Simulation summary

Calculations on Sc₃W₃As₂ [Amm2] (under 2 GPa) with optB88-vdW yield a mean atomic volume of 17.5 Å³/atom.
Calculations on Bi2S3 [R-3m] (-1.5% biaxial strain in the (0001) plane) with r2SCAN+D3(BJ) yield a mean atomic volume of 25.7 Å³/atom. In the lab, unstrained Bi2S3 (Pnma) shows a volume of 24.91 Å³/atom (diffraction).